Simulation summary

AlInB2N4 (No. 25) was studied in PET-OMat-S (machine-learned potential), where its V/N equals 9.2 Å3/atom.
Within DFT-r2SCAN, MgCa3O4 (No. 65) (-0.8% strain applied along the [001] axis) is found to have a static dielectric constant κ of 17.2. Experimentally, MgCa3O4 (alloy, Fm-3m) has a static permittivity of 10 (film, 15 nm, capacitance-voltage).
Pb4Se3Te (No. 160) was studied in HISS+SOC, where its computed VBM–CBM gap equals 1.07 eV.
Co2BaB2 (No. 139) was studied in DFT-PBEsol, where its ρλ perpendicular to the c-axis equals 17.51 10⁻¹⁶ Ω m², its ρλ along the c-axis equals 29.05 10⁻¹⁶ Ω m², its VRH Poisson's ratio equals 0.260, its speed of sound (longitudinal, polycrystalline) equals 5.438 km/s, its isotropic aggregate V_S equals 3.095 km/s and its elastic Debye temperature θ_D equals 419.9 K.
Within r2SCAN+D3(BJ), Pt2PdTeS4Se (No. 1) is found to have an electronic DOS in a window of about ±0.2 eV centered on the Fermi energy of 0.190 states/eV per atom.
InFe2Mn (No. 225) was studied in DFT-PBEsol (remark: not the ground state), where its electronic DOS in a window of about ±0.2 eV centered on the Fermi energy equals 1.472 states/eV per atom, its avg. Fermi velocity v_F equals 1.510 10⁵ m/s, its spin polarisation in the vicinity of the Fermi level equals -31.67 % and its largest atomic spin magnetic moment equals 2.259 Bohr magnetons.
ZnMg5S2Se2Te2 (No. 1) was studied in r2SCAN+D4, where its m_e* equals 0.23 m_0.
Within vdW-DF3-opt1, Zr3SiSe (No. 63) is found to have an electronic DOS in a window of about ±0.2 eV centered on the Fermi energy of 0.590 states/eV per atom.
AgC2N3 (silver dicyanamide) (No. 62) (+1% (001) biaxial strain) was studied in DFT-r2SCAN, where its lowest zone-centre optic mode frequency (negative when imaginary) equals -38.25 cm^-1, its relative permittivity ε_r (electronic contribution, averaged over directions) equals 3.406 and its isotropically averaged refractive index n(λ → ∞) equals 1.845.
IrMo3 (No. 223) was studied in DFT-PBEsol, where its V/N equals 15.1 Å3/atom.
Within DFT-HSE06, TaVPt6 (Cmmm) is found to have an excess enthalpy over a mechanical mixture of I4/mmm VPt3 and I4/mmm TaPt3 of 3.281 meV atom⁻¹, a VRH Poisson's ratio of 0.306, a speed of sound (longitudinal, polycrystalline) of 4.710 km/s, an isotropic aggregate V_S of 2.488 km/s and an elastic Debye temperature θ_D of 334.7 K.
LuBa2O3F (No. 129) was studied in DFT-HSE06, where its V/N equals 18.0 Å3/atom.
Within PET-OMat-S (machine-learned potential), InNbHf2C (No. 123) is found to have an E_form of -0.39 eV/atom.
Within DFT-r2SCAN, CoRh5 (No. 123) (remark: doubtful) is found to have a V/N of 13.4 Å3/atom.
Within SevenNet-l3i5+D3(BJ) (machine-learned potential), Mg3Sr2O5 (No. 71) (+0.8% strain applied along the [001] axis) is found to have a V/N of 13.0 Å3/atom.
Ti2CaN3 (No. 71) was studied in DFT-PBEsol, where its room-temperature resistivity equals 40.1 μΩ cm.
RhCuTe4 (P2/m) (+1.6% uniaxial strain along [100]) was studied in PBEsol+SOC, where its electronic DOS in a window of about ±0.2 eV centered on the Fermi energy equals 0.397 states/eV per atom.
Within r2SCAN+D3(BJ)-ATM, InLi2RbBr4Cl2 (No. 2) is found to have a m_e* of 0.79 m_0.
Within DFT-r2SCAN, TaRuPtPd (Pmmm) is found to have a lattice constant a of 3.824 angstrom, a unit-cell edge length b of 3.880 angstrom, a c-axis lattice parameter of 4.044 angstrom, a density of 16.15 g/cm³ and a ⟨d_NN⟩ of 2.724 angstrom.
AlB3P2Bi2 (No. 35) was studied in DFT-HSE06, where its electronic DOS in a window of about ±0.2 eV centered on the Fermi energy equals 0.248 states/eV per atom.
Within DFT-PBEsol, AuRbF6 (No. 166) (remark: without LO-TO splitting) is found to have a highest-frequency Γ mode without LO–TO splitting of 616 cm^-1.
Within DFT-PBEsol, CaB2ZrO6 (R-3c) is found to have an E_form of -2.98 eV/atom.
In5P4As (No. 44) was studied in GFN1-xTB (tight binding), where its lowest zone-centre optic mode frequency (negative when imaginary) equals 35.71 cm^-1.
Within DFT-PBEsol, C11b PdTi2 (-1.5% (100) biaxial strain) is found to have an electronic DOS in a window of about ±0.2 eV centered on the Fermi energy of 0.628 states/eV per atom, an avg. Fermi velocity v_F of 4.094 10⁵ m/s, a ΔE vs. the undeformed cell of 5.142 meV atom⁻¹ and a mean biaxial stress (tension positive) of -3.570 GPa.